Li2 Mg1 Nb2 O7 (I4/mmm, no. 139) by r²SCAN+rVV10 => cell volume per atom 11.4 Å³ per atom
As1 Ga2 P1 (R3m, no. 160) by LDA => cell volume per atom 20.8 Å³ per atom
In1 O7 Sc1 Si1 Sn1 (P1, no. 1) by MACE-MPA-0 (machine-learned potential) => cell volume per atom 13.5 Å³ per atom
Al1 In1 N2 (R-3m, no. 166) by WC => cell volume per atom 10.4 Å³ per atom
Mg2 O3 Zn1 (Pmmm, no. 47) by PBEsol => cell volume per atom 9.5 Å³ per atom
F1 Li2 (P-3m1, no. 164), -1.6% uniaxial strain along [11-20] by PBEsol => cell volume per atom 11.7 Å³ per atom
3C-AlN, -2% biaxial strain in the (111) plane by PW91 => cell volume per atom 10.3 Å³ per atom [expt.: unstrained AlN (P63mc): volume 10.43 Å³/atom (diffraction)]
Mn2 Sn1 V1 (Ama2, no. 40) by PBE (remark: doubtful) => cell volume per atom 14.6 Å³ per atom
Hf1 O6 Pb2 Ti1 (R3m, no. 160) by BLYP => cell volume per atom 14.1 Å³ per atom
Hf1 Mo1 Se4 (P-3m1, no. 164), -0.75% biaxial strain in the (0001) plane by PBE+D3(BJ) => cell volume per atom 21.6 Å³ per atom
Al2 As1 P1 (R3m, no. 160), +1.5% biaxial strain in the (11-20) plane by GFN1-xTB (tight binding) => cell volume per atom 21.9 Å³ per atom
Cd1 Hg1 Se2 (P3m1, no. 156) by MACE-MPA-0 (machine-learned potential) => cell volume per atom 30.7 Å³ per atom